Pb6 S5 Se1 in P-3m1, no. 164 / GGA-PBE / calculated band gap: 0.48 eV
Sn3SiGe2O12 in P2 / GGA-PBE / volume: 17.0 Å³/atom
chalcopyrite copper gallium diselenide in I-42d, no. 122, +1.5% equibiaxial strain in (001), other strain components zero / GGA-PBE / mean distance to the nearest neighbour: 2.466 Å / shortest distance from Se to its first shell of neighbours: 2.457 Å / longest distance from Se to its first shell of neighbours: 2.493 Å
Ge1 O8 Si1 Zr2 in Pmmm, no. 47, -1.5% equibiaxial strain in (010), other strain components zero / GGA-PBEsol / mean distance to the nearest neighbour: 1.903 Å / shortest distance from Zr to its first shell of neighbours: 1.972 Å / longest distance from Zr to its first shell of neighbours: 2.079 Å
S8 Sn2 V1 W1 in C2/m, no. 12, uniaxially strained by +0.75% along [010] / GGA-PBEsol / lattice constant a: 12.26 Å / lattice constant b: 7.646 Å / lattice constant c: 6.519 Å / density: 4.631 g/cm³ / mean distance to the nearest neighbour: 2.395 Å / shortest distance from Sn to its first shell of neighbours: 2.601 Å
CdCl2 (cadmium chloride) in Pnnm, no. 58 / GGA-PBEsol / static permittivity: 12.0
Cr2 Mo1 N4 Zr1 in P3m1, no. 156 / GGA-PBEsol (remark: not the ground state) / net moment: 0.43 μB/atom
Cd1 S2 Zn1 in R3m, no. 160, uniaxially strained by -2.4% along [0001] / r²SCAN / lattice constant a: 3.998 Å / lattice constant c: 19.24 Å / density: 4.526 g/cm³ / mean distance to the nearest neighbour: 2.376 Å / shortest distance from Zn to its first shell of neighbours: 2.306 Å / longest distance from Zn to its first shell of neighbours: 2.397 Å
TiCrRu2N2 in P4mm / PET-OMat-S (machine-learned potential) (remark: without LO-TO splitting) / top optical phonon: 625 cm-1
cubic perovskite lead hafnate / HSEsol / calculated smallest direct gap: 3.419 eV; vs measured: PbHfO3 (perovskite, Pbam): band gap = 3.4 eV (optical measurement)
S3 Sn2 Te1 in P3m1, no. 156, ε_biax = -1.2% in the (0001) plane / PBE+D3(BJ) / lattice constant a: 3.702 Å / lattice constant c: 24.46 Å / density: 5.277 g/cm³ / mean distance to the nearest neighbour: 2.650 Å / shortest distance from Sn to its first shell of neighbours: 2.588 Å / longest distance from Sn to its first shell of neighbours: 2.933 Å
Mg2CdZnO4 in P4/mmm / DFT-LDA / elastic constant C33: 298.0 GPa / elastic constant C44: 90.32 GPa / Poisson's ratio (Hill average): 0.280 / longitudinal speed of sound in a polycrystal: 7.168 km/s / transverse speed of sound in a polycrystal: 3.965 km/s / elastic Debye temperature: 604.7 K
Ag2 O4 Pb1 Ti1 in I-4m2, no. 119 / MACE-MPA-0 (machine-learned potential) / lowest optical phonon at the zone centre (negative if imaginary): -301.8 cm⁻¹
Cu3 Fe1 in Fm-3m, no. 225, in the Ni3Fe lattice / r²SCAN / net moment: 0.75 μB/atom
Se5 Te4 in P1, no. 1, ε_biax = -1.5% in the (100) plane / HSEsol / calculated smallest direct gap: 0.538 eV
Ga1 Sb1 Se2 Te1 in R3m, no. 160 / PET-OMAD-S+D3(BJ) (machine-learned potential) / lowest optical phonon at the zone centre (negative if imaginary): 60.28 cm⁻¹
O3 Ti1 Y1 in R3c, no. 161 / SevenNet-l3i5 (machine-learned potential) / elastic constant C44: 50.49 GPa
SrSnSe2 in P4/mmm / PBE0@PBE / calculated band gap: 1.00 eV
CdP2 in Pna21 / GGA-PBE / calculated smallest direct gap: 1.674 eV; vs measured: CdP2 (P43212): band gap = 2.02 eV (single crystal, 293 K)
Cs2TaNbO6 in Fm-3m / r²SCAN (remark: doubtful) / hole mass (harmonic mean over directions): 0.607 m_e
Ca1 H4 Hg1 O4, 2D form / HSE03 / electron affinity: 2.26 eV
InN (indium nitride) in F-43m, no. 216 / GGA-PBE / volume: 16.1 Å³/atom; vs measured: InN (P63mc): volume = 15.39 Å³/atom (diffraction)
As1 Br1 Cu1 Ga1 in I2_12_12_1, no. 24, -2.25% strain along the [100] axis, no transverse cell relaxation / GGA-PBE / energy relative to the unstrained cell: 2.322 meV/atom / uniaxial stress, positive in tension: -1.300 GPa
Cr1 N2 Nb1 in R-3m, no. 166, 15 GPa / GGA-PBEsol / change in volume: -4.462 %
C1 N3 V1 Zr3 in Amm2, no. 38 / SCAN / net moment: 0.20 μB/atom
PbLaScO4 in I4mm, +3% uniaxial strain along [001], other dimensions held / GGA-PBE / hole mass (harmonic mean over directions): 0.783 m_e
Hg1 Se1 Te1 Zn1 in R3m, no. 160 / GGA-PBE / bulk modulus: 44 GPa
NbP (niobium phosphide) in I4_1md, no. 109 / MACE-MPA-0 (machine-learned potential) / elastic constant C44: 97.81 GPa / Poisson's ratio (Hill average): 0.271 / longitudinal speed of sound in a polycrystal: 7.242 km/s / transverse speed of sound in a polycrystal: 4.058 km/s / elastic Debye temperature: 538.8 K; vs measured: C44 = 109 GPa (tetragonal non-centrosymmetric, single crystal, 77 K, ultrasound pulse-echo)
Al1 C2 Cr4 Pb1 in P-6m2, no. 187 / PET-OMat-S (machine-learned potential) / lowest optical phonon at the zone centre (negative if imaginary): 57.86 cm⁻¹
stannite-type CuZn2GaS4, uniaxially strained by -1.5% along [001] / GGA-PBEsol / volume: 18.7 Å³/atom; vs measured: unstrained CuZn2GaS4 (I-42m): volume = 19.03 Å³/atom (299 K, diffraction)
hexagonal Na3Sb in P63/mmc / GGA-PBEsol / lattice constant a: 5.316 Å / lattice constant c: 9.455 Å / density: 2.738 g/cm³ / mean distance to the nearest neighbour: 3.107 Å / shortest distance from Sb to its first shell of neighbours: 3.069 Å / longest distance from Sb to its first shell of neighbours: 3.453 Å; vs measured: a = 5.366 Å (Na3As type), density = 2.67 g/cm³ (hexagonal, calculated from crystal structure)
Ca1 O6 Pb1 Ru2 in I-42m, no. 121 / GGA-PBE / volume: 12.2 Å³/atom